DFT results

Calculations on LuRh (space group Pm-3m) with GGA-PBE yield a cell volume per atom of 19 Å³ per atom. Measurements on it find a volume of 18.50 Å³/atom (diffraction).
Calculations on SrLu2ZnO5 (space group Immm) with r²SCAN yield a calculated bandgap of 3.1 eV.
Calculations on tetragonal H2MgO2 (space group P41212) with r2SCAN+D3 yield an E_f of -1.9 eV atom⁻¹. Experiment gives H2MgO2 (brucite, P-3m1) a formation enthalpy of -924.5 kJ/mol, or -1.9164 eV/atom (298 K, calorimetry).
With r2SCAN+U, we obtain for triclinic Na2V5O10 (sodium vanadium oxide) (space group P1) (remark: the magnetic order is undecided) a maximum magnetic moment on an individual atom of 1.36 Bohr magnetons, a saturation magnetization of 0.39 T and a min(E_non-FM) − E_FM of 0.0 meV per magnetic atom.